DFT results

According to rVV10, C10H8BrN3O2 in #11 (-2% biaxial strain in the (001) plane) has a volume of 10.2 Å³/atom. When unstrained C10H8BrN3O2 (P21/m) is measured, the volume is 11.20 Å³/atom (250 K, diffraction).